Simulation summary

HSE06 gives monoclinic LiAl7O2N6 [No. 10] a theoretical band gap of 5.34 eV. r2SCAN gives triclinic Mg16Ge16AsN31 [No. 1] a density of 4.45 g/cm³, an energy above competing phases of 44 meV/atom and a cohesive energy of 4.44 eV/atom. HSE06 predicts that rhombohedral magnesium manganese oxide MgMnO3 [No. 148] has a largest atomic moment of 2.60 μB, a magnetisation of 0.00 T and a lead of parallel spins over the best other order of -2 meV per magnetic atom. In experiments on MgMnO3 (R-3), the ordered moment is 2.527 μB (for Mn, 3 K, powder neutron diffraction). r2SCAN+rVV10 predicts that tetragonal potassium magnesium bromide K2MgBr4 [No. 139] has a density of 3.15 g/cm³, an energy above competing phases of 37 meV/atom and a cohesive energy of 3.21 eV/atom. r2SCAN predicts that rhombohedral manganese cobalt iridium boride Mn2Co8Ir10B [No. 160] has a formation energy of -0.03 eV/atom. r2SCAN gives hexagonal Cr-Os-Ir compound CrOs2Ir4 [No. 194] a density of 20.40 g/cm³, an energy above competing phases of 122 meV/atom, a cohesive energy of 6.92 eV/atom and a states at Fermi level of 0.70 per eV per atom. r2SCAN+rVV10 gives rhombohedral indium niobium selenide In31NbSe32 [No. 160] a volume of 29.1 Å³/atom. r2SCAN gives the tetragonal nickel zinc aluminum germanide Ni4Zn2AlGe (321) surface [No. 139] (non-spin-polarized) a surface energy of 1.62 J/m2. r2SCAN predicts that Cu4As7TeO24 [C2] has a bulk modulus of 142 GPa. the study of adsorption in BEEF-vdW (on RPBE's structures) predicts that the trigonal titanium platinum carbide Ti4Pt2C3 (0001) surface [No. 164] (slab: large) has a spread of the adsorption energy of F over BEEF-vdW's ensemble of 0.18 eV. r2SCAN predicts that Y2AlN3 [C2/c] has a density of 5.18 g/cm³, an energy above competing phases of 141 meV/atom and a cohesive energy of 6.07 eV/atom. r2SCAN gives the trigonal hafnium lead carbide Hf4Pb2C3 (0001) surface [No. 164] (remark: on (0001), next to Pb) a barrier to splitting gaseous H2 in r2SCAN of 1.62 eV, a transition-state energy for splitting H2 in r2SCAN of 1.62 eV and an energy of H2's fragments side by side in r2SCAN of 1.16 eV.